{"formula": "tetragonal Ir2RhSc", "sg": "No. 123", "xc": "optB88-vdW", "ΔH_f [eV atom⁻¹]": -0.66}
{"formula": "C2BrNO", "sg": "P-1", "case": "at 4.5 GPa", "xc": "HSE06+D3", "remark": "without LO-TO splitting", "maximum zone-center phonon frequency (no LO-TO splitting) [1/cm]": 2396}
{"formula": "rhombohedral ordered Mg0.4Cd0.6S", "sg": "No. 166", "case": "+2% (10-10) biaxial strain, out-of-plane dimension fixed", "xc": "r²SCAN", "static dielectric constant κ": 29.2}
{"formula": "silver", "case": "(110) in-plane biaxial strain of -0.75%", "xc": "PBEsol", "electronic DOS in a window of about ±0.2 eV centered on the Fermi energy [states/eV per atom]": 0.261, "mean magnitude of the group velocity on the Fermi surface [10⁵ m/s]": 14.22, "direction-averaged Drude plasma frequency [eV]": 9.226, "direction-averaged resistivity scaling figure of merit (ρ_0λ) [10⁻¹⁶ Ω m²]": 8.337, "strain energy [meV per atom]": 0.894, "avg. in-plane stress (+ = tension) [GPa]": -1.365, "measured": "unstrained Ag (Fm-3m): plasma energy 9.17 eV (Drude fit to measured dielectric function)"}
{"formula": "orthorhombic ordered Si0.5Sn0.5", "sg": "No. 51", "case": "(001) in-plane biaxial strain of +3.6%", "xc": "HSE06", "calculated direct band gap [eV]": 0.186, "strain energy [meV per atom]": 23.93, "avg. in-plane stress (+ = tension) [GPa]": 3.742}
{"formula": "rhombohedral TiAs2S6", "sg": "No. 146", "xc": "rVV10", "lowest zone-centre optic mode frequency (negative when imaginary) [1/cm]": 85.80}
{"formula": "tetragonal InZnAgMn", "sg": "No. 99", "case": "-2.25% strain along [110], no Poisson relaxation", "xc": "LDA", "net spin moment [Bohr magnetons per atom]": 0.84}
{"formula": "tetragonal VMgGe", "sg": "No. 129", "xc": "HSE06", "ΔH_f [eV atom⁻¹]": -0.31}
{"formula": "rutile germanium dioxide", "xc": "HSE06", "volume [Å^3/atom]": 9.3, "measured": "volume 9.22 Å³/atom (diffraction)"}
{"formula": "cubic SnCu2Y", "sg": "No. 225", "xc": "HSE06", "volume [Å^3/atom]": 18.1}
{"formula": "tetragonal CuNaC2", "sg": "No. 123", "case": "+2% (110) biaxial strain, out-of-plane dimension fixed", "xc": "r2SCAN+D4", "remark": "doubtful", "static dielectric constant κ": 6.3}
{"formula": "trigonal magnesium orthosilicate", "sg": "No. 164", "case": "+1.2% strain applied along the [11-20] axis", "xc": "PET-OMat-S (machine-learned potential)", "volume [Å^3/atom]": 10.8, "measured": "unstrained Mg2SiO4 (Pnma): volume 10.34 Å³/atom (diffraction)"}
{"formula": "tetragonal IrTaHf2", "sg": "No. 123", "case": "lattice parameters set to Hf2TaNi values", "xc": "r²SCAN", "remark": "without LO-TO splitting", "maximum zone-center phonon frequency (no LO-TO splitting) [1/cm]": 182}
{"formula": "wurtzite InN", "sg": "P63mc", "case": "+1.5% shear strain between [1-100] and [0001]", "xc": "LDA", "strain energy [meV per atom]": 0.520, "shear stress τ [GPa]": 0.735}
{"formula": "cubic SnCuRuMg", "sg": "No. 216", "xc": "HSE03", "remark": "without LO-TO splitting", "maximum zone-center phonon frequency (no LO-TO splitting) [1/cm]": 272}
{"formula": "tetragonal PbBaSe2", "sg": "No. 123", "xc": "WC", "electron effective mass [m0]": 0.16}
{"formula": "Mg2CdZnO4", "sg": "R3m", "case": "+1% uniaxial strain along [0001]", "xc": "PBEsol", "a [Å]": 3.057, "unit-cell parameter c [Å]": 30.81, "crystallographic density D_x [g cm⁻³]": 5.800, "nearest-neighbor distance averaged over all atoms [Å]": 2.152, "minimum first-shell coordination distance d_min of O [Å]": 2.113, "maximum distance from O to its first-shell neighbors [Å]": 2.333}
{"formula": "AlPbTe3", "sg": "P-31m", "xc": "LDA (VWN)", "electronic DOS in a window of about ±0.2 eV centered on the Fermi energy [states/eV per atom]": 0.637}
{"formula": "ScAgGa", "sg": "P-6m2", "xc": "r²SCAN", "ΔH_f [eV atom⁻¹]": -0.48}
{"formula": "Al4PSb3", "sg": "Amm2", "xc": "HSE06", "calculated band gap E_g [eV]": 1.00}
{"formula": "monoclinic LaSeO3F", "sg": "No. 11", "xc": "HSE06", "calculated band gap E_g [eV]": 5.85}
{"formula": "tetragonal W2MoNb", "sg": "No. 123", "xc": "PBEsol", "volume [Å^3/atom]": 16.0}
{"formula": "orthorhombic AgPdSc", "sg": "No. 63", "xc": "BLYP", "volume [Å^3/atom]": 18.8}
{"formula": "hexagonal AlCsSi", "sg": "No. 187", "case": "lattice parameters set to RbAlSi values", "xc": "PBEsol", "remark": "doubtful: the gap is so narrow that the bands may be crossed or inverted", "calculated direct band gap [eV]": 0.646}